First-principles data

DFT (r2SCAN) gives Hg4SSe2Te in C2/m a near-Fermi-level density of states (DOS, window half-width ≈ 0.2 eV) of 0.393 states/eV per atom.
DFT-LDA gives Zr$_3$AgZn$_2$ in P4/mmm a near-Fermi-level density of states (DOS, window half-width ≈ 0.2 eV) of 0.682 states/eV per atom.
MS-B86bl predicts that VSn$_2$S$_2$Se$_4$ in P3m1 (on the lattice of TaSn2S2Se4) has a near-Fermi-level density of states (DOS, window half-width ≈ 0.2 eV) of 0.308 states/eV per atom, a spin polarization P close to the Fermi level of 68.99 % and a highest spin magnetic moment among all atomic sites of 1.597 μB.
DFT (r2SCAN) predicts that ZrAlZn in I4mm has a near-Fermi-level density of states (DOS, window half-width ≈ 0.2 eV) of 0.526 states/eV per atom and a mean magnitude of the group velocity on the Fermi surface of 5.063 10⁵ m/s.
HSEsol predicts that La$_4$RuCu in Cmmm has a near-Fermi-level density of states (DOS, window half-width ≈ 0.2 eV) of 1.109 states/eV per atom.
hybrid DFT (HSE06) gives TiPdGe in P$\bar{6}$2m (+3.6% biaxial strain in the (0001) plane) a near-Fermi-level density of states (DOS, window half-width ≈ 0.2 eV) of 0.268 states/eV per atom, an E$_{strain}$ of 20.51 meV/atom and a mean in-plane stress σ$_∥$ (positive = tensile) of 5.324 GPa.
DFT (r2SCAN) predicts that RuPt$_2$Al$_4$ in R$\bar{3}$m (-1% uniaxial strain along [0001]) has a near-Fermi-level density of states (DOS, window half-width ≈ 0.2 eV) of 0.257 states/eV per atom, an E$_{strain}$ of 1.190 meV/atom and a uniaxial stress σ (positive in tension) of -2.549 GPa.
DFT (r2SCAN) gives ordered Zr$_{0.5}$Ti$_{0.5}$As in R$\bar{3}$m a near-Fermi-level density of states (DOS, window half-width ≈ 0.2 eV) of 0.624 states/eV per atom, a mean magnitude of the group velocity on the Fermi surface of 4.337 10⁵ m/s, a direction-averaged ω$_p$ of 4.660 eV, an in-plane Drude plasma frequency of 4.688 eV, a free-carrier plasma energy in the c direction of 4.605 eV and a mean ρ$_0$ × λ over crystal directions of 11.88 10⁻¹⁶ Ω m².
HISS gives V$_2$Tl in I4/mmm (on the lattice of Nb2Tl) a near-Fermi-level density of states (DOS, window half-width ≈ 0.2 eV) of 0.454 states/eV per atom and a mean magnitude of the group velocity on the Fermi surface of 5.923 10⁵ m/s.
hybrid DFT (HSE06) predicts that MgPb$_2$Sn$_2$Se$_5$ in R3m (on the lattice of MgCd2Sn2Se5) has a near-Fermi-level density of states (DOS, window half-width ≈ 0.2 eV) of 0.018 states/eV per atom.
DFT-LDA gives MgZrNi$_4$ in F$\bar{4}$3m a near-Fermi-level density of states (DOS, window half-width ≈ 0.2 eV) of 0.559 states/eV per atom.
r2SCAN+SOC gives HfNb$_2$N in P4/nmm (+1% biaxial strain in the (001) plane) (remark: doubtful: the average over energy may be far from the value at the Fermi level itself, and can even change the other way) a near-Fermi-level density of states (DOS, window half-width ≈ 0.2 eV) of 0.688 states/eV per atom.
v2-sregTM gives CaFeO$_3$ (calcium ferrate(IV)) in Pm$\bar{3}$m (on the lattice of BaFeO3) a near-Fermi-level density of states (DOS, window half-width ≈ 0.2 eV) of 0.231 states/eV per atom, a spin polarization P close to the Fermi level of -12.96 % and a highest spin magnetic moment among all atomic sites of 3.135 μB. As measured, CaFeO3 (Pnma) has an ordered moment of 3.5 μB (for Fe, the larger of two Fe moments, in a spiral model, at 15 K, by neutron diffraction, on a powder).
revTPSS predicts that V2CGe in P63/mmc has a near-Fermi-level density of states (DOS, window half-width ≈ 0.2 eV) of 0.635 states/eV per atom.
PBEsol+SOC gives Mg$_2$Er in Fd$\bar{3}$m a near-Fermi-level density of states (DOS, window half-width ≈ 0.2 eV) of 2.922 states/eV per atom, a highest spin magnetic moment among all atomic sites of 2.247 μB and a maximum absolute m$_{orb}$ over all atomic sites of 3.350 μB. Measurements on Mg2Er (P63/mmc) find an ordered moment of 7.6 μB (for Er, 3.7 K, neutron powder diffraction).
vdW-DF-C09 predicts that Mg$_2$La$_2$Pd in I4/mmm (+3% biaxial strain in the (001) plane) (remark: doubtful) has a near-Fermi-level density of states (DOS, window half-width ≈ 0.2 eV) of 0.898 states/eV per atom.
DFT (r2SCAN) predicts that FePt$_2$Sb in I4/mmm (on the lattice of FeRh2Sb) has a near-Fermi-level density of states (DOS, window half-width ≈ 0.2 eV) of 0.788 states/eV per atom, a mean magnitude of the group velocity on the Fermi surface of 3.414 10⁵ m/s, a spin polarization P close to the Fermi level of -16.25 % and a highest spin magnetic moment among all atomic sites of 2.977 μB.
DFT (PBEsol) gives Ti$_3$WAl$_2$ in P4/mmm a near-Fermi-level density of states (DOS, window half-width ≈ 0.2 eV) of 0.666 states/eV per atom, a Voigt–Reuss–Hill shear modulus of 65.92 GPa, a Young's modulus E in the Hill approximation of 170.9 GPa, an elastic stiffness constant C$_{11}$ of 204.5 GPa, an elastic stiffness constant C$_{12}$ of 127.3 GPa and an elastic stiffness constant C$_{13}$ of 103.5 GPa.
DFT (r2SCAN) gives LaRuGeN in P4/nmm a near-Fermi-level density of states (DOS, window half-width ≈ 0.2 eV) of 0.348 states/eV per atom.
MS2 gives Pd3Si2 in R-3m (+1.2% biaxial strain in the (0001) plane) a near-Fermi-level density of states (DOS, window half-width ≈ 0.2 eV) of 0.480 states/eV per atom.
optB88-vdW gives Ta$_4$SiCN$_2$ in Pmm2 (remark: doubtful: the average over energy may be far from the value at the Fermi level itself, and can even change the other way) a near-Fermi-level density of states (DOS, window half-width ≈ 0.2 eV) of 0.351 states/eV per atom.
hybrid DFT (HSE06) gives HgHf$_2$Ti in P4/mmm (on the lattice of MgHf2Ti) (remark: doubtful) a near-Fermi-level density of states (DOS, window half-width ≈ 0.2 eV) of 0.675 states/eV per atom.
hybrid DFT (HSE06) predicts that eta-AuSn$_4$ in Ccce (+1.6% biaxial strain in the (001) plane) has a near-Fermi-level density of states (DOS, window half-width ≈ 0.2 eV) of 0.400 states/eV per atom, an E$_{strain}$ of 4.258 meV/atom and a mean in-plane stress σ$_∥$ (positive = tensile) of 1.423 GPa.
rSCAN gives ZrMoGe$_2$Sb$_2$ in P4mm a near-Fermi-level density of states (DOS, window half-width ≈ 0.2 eV) of 0.307 states/eV per atom.